Simulation summary

crystal & symmetry & case & method & theoretical minimum direct band gap [eV] & observed \\
\hline
ZnSiN2 & R3m & -2.25% uniaxial strain along [11-20] & GW (G0W0 from PBE) & 1.955 & - \\
demicheleite-(I) (BiSI) & Pnma & - & r2SCAN+rVV10 & 2.077 & smallest direct gap = 1.63 eV (room-temperature photoluminescence peak) \\
BiCl$_3$ & C2/m & - & PBE+D3(BJ) & 3.193 & - \\
Li$_6$NbAsO$_8$ & P2 & under uniaxial strain of +1% in the [010] direction & RPBE & 3.466 & - \\
InS & R3m & - & DFT-LDA & 0.499 & InS (β, orthorhombic): smallest direct gap = 2.58 eV \\
HfZr$_3$O$_8$ & Amm2 & - & HSE06@PBE & 6.260 & - \\
SnSi$_4$C$_5$ & P3m1 & - & r2SCAN meta-GGA & 2.800 & - \\
ZrHf$_3$O$_8$ & Cmmm & [001], [100] shear strain component = +1.8% & PBE0@PBE & 6.398 & - \\